{"formula": "α-GeTe", "case": "under 1.5 GPa pressure", "xc": "GGA-PBEsol", "volume [Å³/atom]": 25.4, "expt.": "GeTe (Fm-3m) at ambient pressure: volume 27.27 Å³/atom (diffraction)"}
{"formula": "Ti2TaC3", "sg": "P-3m1", "xc": "r²SCAN", "volume [Å³/atom]": 10.5}
{"formula": "Sn3WO8", "sg": "Immm", "xc": "GGA-PBEsol", "volume [Å³/atom]": 12.3}
{"formula": "rock-salt TiC", "sg": "Fm-3m", "xc": "GGA-PBEsol", "volume [Å³/atom]": 9.9, "expt.": "volume 10.13 Å³/atom (diffraction)"}